First-principles data

orthorhombic ZrGeO4 (Cmmm)
functional: HSE03
theoretical lowest direct band-gap energy E_dir: 2.670 eV

CsRbSn2Cl6 (P4/mmm)
functional: DFT (PBEsol)
theoretical lowest direct band-gap energy E_dir: 0.528 eV

KBa2PCl2 (P-6m2)
functional: TPSS
theoretical lowest direct band-gap energy E_dir: 1.642 eV

trigonal SbPbAsO6 (P312)
functional: PBEsol0
theoretical lowest direct band-gap energy E_dir: 4.302 eV

orthorhombic AlB2N3 (Fmm2)
functional: HSE06@PBE
theoretical lowest direct band-gap energy E_dir: 4.933 eV

zinc-blende ZnSe (F-43m), -2.25% biaxial strain in the (110) plane, other dimensions held
functional: rSCAN
theoretical lowest direct band-gap energy E_dir: 1.984 eV
experiment: unstrained ZnSe (F-43m): band gap 2.67 eV (300 K, direct)

tetragonal TlLi3H8N4 (I-4)
functional: DFT (PBEsol)
theoretical lowest direct band-gap energy E_dir: 1.676 eV

orthorhombic Cd3ZnTe2Se2 (Cmm2), uniaxial strain ε = +0.75% along [010]
functional: revPBE+D3
theoretical lowest direct band-gap energy E_dir: 0.787 eV

3C-SiC, (001) plane strained biaxially by -2%
functional: HSE06@PBE
theoretical lowest direct band-gap energy E_dir: 5.758 eV
experiment: unstrained SiC (3C, F-43m): smallest direct gap 6.0 eV (298 K)

tetragonal Ca4BiI5 (I4/mmm)
functional: DFT-LDA
theoretical lowest direct band-gap energy E_dir: 1.633 eV

monoclinic CdZnW2O8 (P2), (100) plane strained biaxially by +1.6%
functional: DFT (PBE)
theoretical lowest direct band-gap energy E_dir: 2.844 eV

trigonal Lu2O2S (P-3m1)
functional: HSE06@PBE
theoretical lowest direct band-gap energy E_dir: 4.154 eV
experiment: optical gap 4.48 eV (at an unstated temperature, by diffuse reflectance, on a powder)

rhombohedral ordered Ga0.4In0.6As (R3m)
functional: HSE06 hybrid DFT
theoretical lowest direct band-gap energy E_dir: 0.409 eV

2H-WSe2 (P63/mmc)
functional: GW (G0W0@PBE)
theoretical lowest direct band-gap energy E_dir: 1.997 eV
experiment: smallest direct gap 1.69 eV (0 K, reflectance of the A exciton)

trigonal W2MoO9 (P-3m1), uniaxial strain ∥ [0001]: +1.6%, transverse dimensions constant
functional: HSE06@PBE
theoretical lowest direct band-gap energy E_dir: 2.124 eV

monoclinic K2SnGeO4 (C2)
functional: HSE06 hybrid DFT
theoretical lowest direct band-gap energy E_dir: 3.737 eV

MgSeO4 (Cmcm), +3% biaxial strain in the (001) plane, other dimensions held
functional: DFT-LDA
theoretical lowest direct band-gap energy E_dir: 2.704 eV

C (Fd-3m), +3% biaxial strain in the (110) plane
functional: HSE06 hybrid DFT
theoretical lowest direct band-gap energy E_dir: 6.232 eV
experiment: unstrained C (diamond, Fd-3m): smallest direct gap 7.4 eV (298 K)

trigonal GaYN2 (P3m1)
functional: GW (G0W0@PBE)
theoretical lowest direct band-gap energy E_dir: 1.498 eV

tetragonal CsNaHI (P4mm)
functional: r2SCAN meta-GGA
theoretical lowest direct band-gap energy E_dir: 3.792 eV

rhombohedral IrCo3Si4 (R3), strained +1.5% in shear between [0001] and [1-100]
functional: HSE06 hybrid DFT
remark: doubtful: the step to a band edge, which was taken from another method's bands, may not hold here
theoretical lowest direct band-gap energy E_dir: 0.187 eV

In2Al2BAs5 (Cm), -1% biaxial strain in the (001) plane
functional: HSE06@PBE
theoretical lowest direct band-gap energy E_dir: 1.071 eV

rhombohedral AlInO3 (R3c), (0001) plane strained biaxially by -0.8%
functional: DFT (PBEsol)
theoretical lowest direct band-gap energy E_dir: 2.462 eV

orthorhombic TiF2Br2 (Cmmm), (010) plane strained biaxially by +2%
functional: PBE+D3(BJ)
theoretical lowest direct band-gap energy E_dir: 0.756 eV

ScTaO4 (I-4m2), on the lattice of YTaO4
functional: DFT (PBE)
theoretical lowest direct band-gap energy E_dir: 2.857 eV

zinc-blende Si0.5Ge0.5
functional: GW (G0W0@PBEsol)
theoretical lowest direct band-gap energy E_dir: 2.423 eV

CuAu-I ordered In0.5Ga0.5As
functional: HSE06 hybrid DFT
theoretical lowest direct band-gap energy E_dir: 0.412 eV
experiment: In0.5Ga0.5As (alloy, F-43m): band gap 0.72 eV (polycrystal, 300 K, direct, n = 5e16 to 2.5e18 cm-3, photoconductivity)

LiAuO (Fddd), -2.25% uniaxial strain along [100], other dimensions held
functional: HSE06@PBE
theoretical lowest direct band-gap energy E_dir: 1.262 eV

MgCd3Te4 (P3m1)
functional: HSE06@PBE
theoretical lowest direct band-gap energy E_dir: 1.621 eV

rhombohedral Ge2As2STe4 (R3m), (0001) plane strained biaxially by +2%
functional: HSE06 hybrid DFT
theoretical lowest direct band-gap energy E_dir: 0.662 eV

tetragonal Sr2HfSnO6 (P4/mmm), initial symmetry P4mm
functional: DFT (PBEsol)
theoretical lowest direct band-gap energy E_dir: 3.057 eV

monoclinic InGa2Al2As5 (Cm), uniaxial strain ε = -2% along [010]
functional: DFT (PBE)
theoretical lowest direct band-gap energy E_dir: 0.490 eV